crystal	space group	case	functional	remark	result	expt.
monoclinic WMoO6	Pm	two-dimensional (2D) nanosheet, 2 monolayers	DFT (PBE)	doubtful	E_vac − E_VBM 8.76 eV	-
2H-SnS2	-	two-dimensional (2D) nanosheet, 4 monolayers	GLLB-SC	doubtful: differences from other cells or methods may come from unequal k-meshes, smearings or other settings	conduction-band effective mass 0.42 m_e	-
CuPt-ordered Ga2PAs	-	(11-20) surface, 4.0 Å slab	WC	-	E_vac − E_VBM 5.46 eV	-
monoclinic MgCdZnO3	Cm	neutral hydrogen in an interstitial position, 36 atoms/cell	DFT (PBEsol)	-	calculated largest spacing between adjacent energy levels near the Fermi level 0.698 eV; calculated E_LUMO − E_HOMO 0.000 eV	-
Ti3Ta3Ru4Cu2	P-3m1	Sc substituting for Ti (14-fold site), 16.7% Sc	DFT (r2SCAN)	-	electronic density of states near the Fermi level (within about 0.4 eV) 0.491 states/eV per atom	-
cubic perovskite BaSnO3	-	niobium replacing tin, 1 out of 7	DFT (PBEsol)	-	substitution energy E_sub -3.69 eV	-
tetragonal In5P3Sb2	I-4m2	(100) surface, 6.5 Å slab	PET-OMAD-S (machine-learned potential)	-	surface energy 0.56 J/m2	-
ZrSeTe	P3m1	sheet, 1 layer	r2SCAN+rVV10	doubtful: the gap is so narrow that the bands may be crossed or inverted	calculated VBM–CBM gap 0.13 eV	-
monoclinic InSe	C2/m	sheet, 4 layers	HSE06@PBE	-	E_vac − E_CBM 3.95 eV	InSe (layered, R3m): electron affinity 4.45 eV (few layers)
Mg2Pt3O8	R-3m	(0001) surface, 14.5 Å film	HSE06@PBE	-	calculated smallest valence-to-conduction band gap at the same k-point 3.063 eV	-
orthorhombic CrOCl	Pmmn	-	DFT (PBE)	-	magnetic moment per atom 1.00 Bohr magnetons per atom	-
YTiGe	P4/nmm	(100) surface, 4.0 Å film	DFT (LDA)	doubtful: it includes the strain energy of another functional's geometry	surface energy 1.76 J/m2	-